DFT results

ordered Sc$_{3}$Te$_{0.5}$Se$_{0.5}$ (Amm2), +2% biaxial strain in the (001) plane by HISS+SOC (remark: doubtful: the average over energy may be far from the value at the Fermi level itself, and can even change the other way) -> average DOS within approximately ±0.2 eV of the Fermi level 0.830 states/eV per atom
PtAg$_{7}$ (Fm$\bar{3}$m) by MACE-MPA-0 (machine-learned potential) -> polycrystalline longitudinal sound velocity 3.558 km/s, polycrystalline shear wave velocity 1.700 km/s, Θ$_{D}$ (elastic) 219.1 K
RuAgCu$_{2}$ (P2/m), +2.4% biaxial strain in the (001) plane by r2SCAN -> average DOS within approximately ±0.2 eV of the Fermi level 0.459 states/eV per atom, ⟨v$_{F}$⟩ 4.931 10⁵ m/s, ΔE vs. the undeformed cell 16.34 meV atom⁻¹, ⟨σ$_{∥}$⟩ (tension positive) 7.632 GPa
Ta$_{4}$SnC$_{2}$As (P$\bar{6}$m2) by r2SCAN+SOC -> cell volume per atom 14.9 Å^3/atom
C$_{6}$H$_{5}$FN$_{2}$S$_{2}$ (P2$_{1}$/c) by LDA -> calculated bandgap energy 2.59 eV
TiSe2 (P63mc), at 4 GPa by rev-vdW-DF2 -> cell volume per atom 20.2 Å^3/atom; vs measured: TiSe2 (P-3m1) at ambient pressure: volume = 21.80 Å³/atom (diffraction)
ScTaZn$_{4}$ (P6$_{3}$mc) by PET-OMAD-S (machine-learned potential) -> wavenumber of the lowest-lying optical phonon at the Brillouin zone centre (negative if imaginary) 77.29 cm-1
C6H12N4O8Sn (P-1) by r2SCAN+D3(BJ) -> cell volume per atom 10.4 Å^3/atom
NaLiSnTeO6 (R3) by HSE06+BSE -> median energy of optical transitions 9.013 eV
Li$_{2}$InNiF$_{8}$ (Cmmm), at 9 GPa by r2SCAN (remark: doubtful) -> m$_{e}$* 2.80 m_0
Sr2Pt4Si3 (I-4m2), -2% biaxial strain in the (100) plane by r2SCAN -> average DOS within approximately ±0.2 eV of the Fermi level 0.577 states/eV per atom, ΔE vs. the undeformed cell 8.362 meV atom⁻¹, ⟨σ$_{∥}$⟩ (tension positive) -3.432 GPa
monoclinic ordered Sc₄SiNSe₁.₅S₀.₅ (#12) by PBEsol -> average DOS within approximately ±0.4 eV of the Fermi level 0.334 states/eV per atom
La$_{2}$LiAuIn$_{4}$ (Amm2) by HSE06 -> ΔH$_{f}$ -0.59 eV per atom
Li$_{2}$RuO$_{3}$ (C2/m) by SOGGA11 (remark: doubtful: it includes the strain energy of another functional's geometry) -> ΔE relative to the Immm configuration -37.72 meV atom⁻¹
Ta$_{2}$Ir (I4/mmm), +1% uniaxial strain along [001] by LDA -> calculated bandgap energy 0.00 eV
ordered IrSbTe$_{0.25}$S$_{0.75}$ (R3) by MACE-MPA-0+D3(BJ) (machine-learned potential) -> ΔH$_{f}$ -0.53 eV per atom
WSnSeS$_{3}$, sheet by SOGGA -> average DOS within approximately ±0.2 eV of the Fermi level 0.228 states/eV per atom
Sc$_{5}$PSe$_{4}$ (I4/m) by HSE06 -> calculated bandgap energy 0.00 eV
Ba2OsN2 (I4/mmm) by HSE06 -> calculated bandgap energy 1.01 eV
Ag2CuGa2 (C2/m) by AM05 -> average DOS within approximately ±0.2 eV of the Fermi level 0.288 states/eV per atom
Cd$_{4}$La$_{3}$LuPd$_{8}$ (R$\bar{3}$m) by PET-OMat-S (machine-learned potential) -> cell volume per atom 21.6 Å^3/atom
Pb3Ge2Sn (I-4m2) by LDA (remark: doubtful: it includes the strain energy of another functional's geometry) -> ΔH$_{f}$ 0.23 eV per atom
BaMnO$_{3}$ (P$\bar{3}$m1) by SevenNet-0 (machine-learned potential) (remark: not the ground state; without LO-TO splitting) -> highest phonon wavenumber at q = 0 (without LO–TO splitting) 600 cm-1; vs measured: BaMnO3 (P63/mmc): highest zone-centre phonon = 660 cm⁻¹ (300 K, Raman scattering)
Ru$_{3}$GaC (Pm$\bar{3}$m), on the lattice of Co3GaC by PBEsol -> calculated bandgap energy 0.00 eV